Simulation summary

## BAl4PSb4 in R3m
HSE06 results
remark: doubtful
calculated bandgap: 0.40 eV

## C7H8N4S in P21, monoclinic, under an applied pressure of 2 GPa
HSE06+D3 results
calculated bandgap: 3.35 eV

## LaTiO3 in Imma, orthorhombic, at the lattice parameters of LaGaO3
HSE06 results
calculated bandgap: 0.00 eV
experiment: unstrained LaTiO3 (phase not stated): band gap = 0.2 eV (antiferromagnetic insulating state, below 125 K)

## ScTi5N6 in C2/m, monoclinic, under an applied pressure of 4 GPa
HSE06 results
calculated bandgap: 0.00 eV

## CuAl2-type FeGe2, [001] axis strained uniaxially by +1.5%
WC results
calculated bandgap: 0.00 eV
experiment: unstrained FeGe2 (I4/mcm): band gap = 0 eV (metallic, no gap)

## Nb5Se4 in I4/m, tetragonal
HISS results
calculated bandgap: 0.00 eV
experiment: band gap = 0 eV (a metal, no gap)

## Sn3O4 in P21/c, monoclinic
HSEsol results
calculated bandgap: 2.41 eV
experiment: Sn3O4 (P21/c): band gap = 2.46 eV (powder, nanostructure, UV-vis diffuse reflectance)

## VPt4Si5 in P3m1, trigonal, biaxial ε_∥ = +0.8%, (0001) plane
HSE06 results
calculated bandgap: 0.00 eV

## C2H5Cl in P21/c, monoclinic, under an applied pressure of 2 GPa
HSE06+D3(BJ) results
calculated bandgap: 7.23 eV

## zircon-type HfSiO4
DD-PBE0 results
calculated bandgap: 8.03 eV
experiment: HfSiO4 (amorphous): band gap = 6.0 eV

## CaCdAs in C2/m, monoclinic, at the lattice parameters of CaZnAs
PBEsol results
calculated bandgap: 0.49 eV

## Pt2CoPdNi4Si4 in Amm2, orthorhombic
HSE06 results
calculated bandgap: 0.00 eV

## BeSnGe2P4 in I-4, tetragonal
HSE06 results
calculated bandgap: 0.00 eV

## Hf2CN4 in P-3m1, trigonal
SCAN+rVV10 results
calculated bandgap: 2.80 eV

## RbBaHgBi in F-43m, cubic
r2SCAN results
calculated bandgap: 0.94 eV

## MnRuSe2 in P-4m2, tetragonal
PBEsol+DMFT results
calculated bandgap: 0.00 eV

## MgLa2HfO6 in R-3, rhombohedral, at the lattice parameters of MgLa2GeO6
HSE06 results
calculated bandgap: 6.53 eV

## Ti2Mo5 in I4/mmm, tetragonal
PBEsol+DMFT results
calculated bandgap: 0.00 eV

## Hf3TiRh4Si4 in Cc
PBEsol results
calculated bandgap: 0.00 eV

## C28H22O2S4 in P21/c, at 0.5 GPa
RS-DDH results
calculated bandgap: 1.96 eV

## Pb2SnSTe2 in I4/mmm, tetragonal, under an applied pressure of 4.5 GPa
r2SCAN50 results
calculated bandgap: 1.78 eV

## C6Br4O6Ru2 in C2/m, monoclinic, under an applied pressure of 8 GPa
evGW0@r2SCAN results
calculated bandgap: 4.55 eV

## Ti2Sn3S5Se5 in Cm, monoclinic, biaxial ε_∥ = +4.5%, (001) plane
TASK results
calculated bandgap: 0.48 eV

## YPO4 in P6222, hexagonal
evGW@r2SCAN results
calculated bandgap: 8.16 eV
experiment: YPO4 (I41/amd): optical gap = 8.55 eV (powder, 7 K, exciton peak in VUV luminescence excitation spectrum)